Computed values

crystal  symmetry  case  theory  remark  result  observed
Ag4GaAl7  R3m  -  PBEsol  -  volume 18.3 Å³ per atom  -
BiAlAsSb  R3m  -  WC  -  density of states within about 0.2 eV of the Fermi level 0.516 states/eV per atom; mean Fermi velocity 9.668 10⁵ m/s  -
MgBeZn2S4  R3m  -  PET-MAD-S 1.6 (machine-learned potential)  -  shear modulus (Hill average) 32.51 GPa; Young's modulus (Hill average) 84.83 GPa; elastic constant C11 120.7 GPa; elastic constant C12 49.26 GPa; elastic constant C13 41.01 GPa; elastic constant C33 148.7 GPa  -
K2Ag4Fe2O5  P2_1/c  -  r2SCAN  -  largest spin moment on one atom 3.530 μB  -
Rb2Fe2Ta4O13  C2/m  -  PBE+U  -  net magnetic moment 0.38 μB per atom  -
ordered In0.6Sc0.4N  R-3m  -  PBE  -  volume 12.4 Å³ per atom  -
ordered PbS0.5Se0.5  -  2D sheet  PBE  doubtful  ionization potential 4.42 eV  -
AlN  Fm-3m  -  PBEsol  -  lattice constant a 4.045 Å; density 4.114 g/cm³; mean distance to the nearest neighbour 2.022 Å  a = 4.05 Å (rock-salt); AlN (wurtzite, P63mc): density = 3.3 g/cm³ (298 K)
ordered MoS1.5Se0.5  P3m1  -1.5% uniaxial strain along [1-100]  HSEsol  -  calculated smallest direct gap 1.976 eV  -
ordered Cd0.25Zn0.75S0.5Se0.5  P3m1  -  PET-OMAD-S (machine-learned potential)  -  bulk modulus 64 GPa  -
Mo4Cr4CN7  P3m1  +1.6% biaxial strain in the (0001) plane  PBE  doubtful  lattice constant a 2.829 Å; lattice constant c 21.61 Å; density 7.782 g/cm³; mean distance to the nearest neighbour 2.095 Å; shortest distance from Cr to its first shell of neighbours 2.052 Å; longest distance from Cr to its first shell of neighbours 2.077 Å  -
Co5NiGe3Si3  Imm2  -  WC  doubtful: it includes the strain energy of another functional's geometry  formation energy -0.23 eV per atom  -
TiF2Br2  Cmmm  +1.6% biaxial strain in the (010) plane  PBE+D3(BJ)  -  longest distance from Ti to its first shell of neighbours 1.987 Å; strain normal to the (010) plane -0.356 %  -
fluorite CaF2  -  -1.2% biaxial strain in the (001) plane  PBE  -  calculated band gap 7.47 eV  unstrained CaF2 (Fm-3m): band gap = 12.0 eV (298 K)
ordered Sr0.5Ca0.5HfO3  I-42m  -1.2% biaxial strain in the (001) plane  PBEsol  -  mean electron effective mass 0.86 electron masses  -
Sb2Te3  -  sheet  HSE06@PBE  -  calculated band gap 1.03 eV  -
TiSi2O6  C222  -  r2SCAN  -  calculated band gap 4.72 eV  -
Cr2As  P4/nmm  -1% biaxial strain in the (001) plane  PET-OMat-S (machine-learned potential)  -  volume 13.1 Å³ per atom  unstrained Cr2As (P4/nmm): volume = 13.64 Å³/atom (diffraction)
Fe2Pt3Ni3  P4mm  -  MACE-MPA-0 (machine-learned potential)  -  lowest optical phonon at the zone centre (negative if imaginary) 95.45 cm⁻¹  -
InGa2Sb2As  I-4m2  -  PBE  -  density 5.298 g/cm³; mean distance to the nearest neighbour 2.652 Å; lattice constant a 4.387 Å; lattice constant c 18.66 Å; mean distance from the Sb site to its 4 nearest neighbours 2.749 Å  -
LiPtGa2  Fm-3m  -  r2SCAN  -  density of states within about 0.2 eV of the Fermi level 0.224 states/eV per atom; mean Fermi velocity 10.93 10⁵ m/s  -
SnSi2  Imm2  +2.25% shear strain between [010] and [001]  PBE  doubtful: the gap is so narrow that the bands may be inverted  hole mass (harmonic mean over directions) 0.123 m_e  -
KLaO2  R-3m  -  r2SCAN  -  calculated smallest direct gap 4.253 eV  -
C3Si2  R3m  -  PBEsol  -  density 3.160 g/cm³; mean distance to the nearest neighbour 1.732 Å; lattice constant a 2.991 Å; lattice constant c 37.53 Å; mean distance from the C site to its 4 nearest neighbours 1.796 Å  -
ordered Mg0.25Zn0.75O  R3m  -3% uniaxial strain along [1-100]  PBEsol  -  volume 11.7 Å³ per atom  -
ordered Ba0.5Sr0.5TiS3  P-6m2  -  SevenNet-l3i5 (machine-learned potential)  -  formation energy -1.62 eV per atom  -
niggliite (PtSn)  -  +2% uniaxial strain along [11-20], other dimensions held  PBE  -  calculated band gap 0.00 eV  unstrained PtSn (B8_1, P63/mmc): band gap = 0 eV (a metal, no gap)
ordered In0.5Ga0.5S  P6_3mc  +3% biaxial strain in the (0001) plane  r2SCAN+D3(BJ)  -  hole mass (harmonic mean over directions) 0.343 m_e; energy relative to the unstrained cell 14.49 meV/atom; mean in-plane stress, positive in tension 3.187 GPa  -
KLaHf2O6  Amm2  -  HSE06@PBE  -  calculated smallest direct gap 5.756 eV  -
Mo3ReS8  Pmm2  -  optB88-vdW  -  density of states within about 0.4 eV of the Fermi level 0.239 states/eV per atom  -
ZrTi2PtSi4  Pm  +1.5% uniaxial strain along [010]  PBE  -  density of states within about 0.2 eV of the Fermi level 0.449 states/eV per atom; energy relative to the unstrained cell 1.116 meV/atom; uniaxial stress, positive in tension 1.682 GPa  -
Cs2InBiBrCl5  I4mm  -  PBE  -  mean electron effective mass 0.29 electron masses  -